high tridymite (SiO2) (pressure: 4 GPa) was studied in DFT (PBE), where its calculated smallest valence-to-conduction band gap at the same k-point equals 5.466 eV. When SiO2 (P42/mnm) at ambient pressure is measured, the optical gap is 8.75 eV (single crystal, 290 K, optical absorption threshold).